## tetragonal Co1 Rh1 Ru1 (I4mm, No. 107)
DFT (PBEsol) results
remark: doubtful
magnetization M: 0.22 μB per atom

## PbRuO3 (Pm-3m), at 7.5 GPa
hybrid DFT (HSE06) results
magnetization M: 0.40 μB per atom

## Sr2NiMoSe6 (Fm-3m)
DFT (PBEsol) results
magnetization M: 0.11 μB per atom

## tetragonal Al1 Mn2 V1 (P4/mmm, No. 123)
DFT (PBE) results
remark: doubtful
magnetization M: 0.50 μB per atom
observed: Al1 Mn2 V1 (L2_1, Fm-3m): saturation moment per atom = 0.455 μB

## tetragonal Mn1 Ni3 (P4/mmm, No. 123), -1.6% uniaxial strain along [001]
DFT (PBE) results
magnetization M: 0.00 μB per atom
observed: unstrained Mn1 Ni3 (Cu3Au type, Pm-3m): saturation moment per atom = 1.1 μB (0 K, ordered)

## tetragonal Mn1 O3 Zn1 (I4/mcm, No. 140)
DFT (PBE) results
magnetization M: 0.00 μB per atom

## CrTiN2 (P4/mmm), on the lattice of CrZrN2
DFT (PBEsol) results
magnetization M: 0.68 μB per atom

## FeNiGe2O6 (C2/c)
DFT (r2SCAN) results
magnetization M: 0.20 μB per atom

## orthorhombic Fe2 Pd1 Pt1 (Pmm2, No. 25)
DFT (PBEsol) results
magnetization M: 1.59 μB per atom

## rhombohedral Li2 Mn3 Ni1 O8 (R-3m, No. 166), +0.5% biaxial strain in the (0001) plane
LDA+U results
remark: not the ground state
magnetization M: 0.79 μB per atom
observed: unstrained LiNi0.5Mn1.5O4 (cation-ordered cubic spinel, P4332): saturation moment per atom = 0.4571 μB (powder, 2 K, VSM magnetization isotherm)

## cubic Ge1 Ni4 O8 Ti1 (F-43m, No. 216)
HSE03 results
magnetization M: 0.57 μB per atom

## tetragonal Co8 Nb3 Ti1 (P-4m2, No. 115)
DFT (PBE) results
remark: doubtful
magnetization M: 0.25 μB per atom

## orthorhombic Cr1 Mn1 Te2 (Pnnm, No. 58), +1.5% biaxial strain in the (001) plane
DFT-LDA results
magnetization M: 0.00 μB per atom

## spinel MnFe2O4 (Fd-3m)
DFT (r2SCAN) results
magnetization M: 0.71 μB per atom
observed: saturation moment per atom = 0.714 μB (spinel, 0 K)

## orthorhombic B4 Cr1 Mo2 Ti1 (Amm2, No. 38), +2% biaxial strain in the (100) plane, other dimensions held
DFT (PBEsol) results
magnetization M: 0.10 μB per atom

## spinel MnIn₂O₄
AM05+U results
magnetization M: 0.00 μB per atom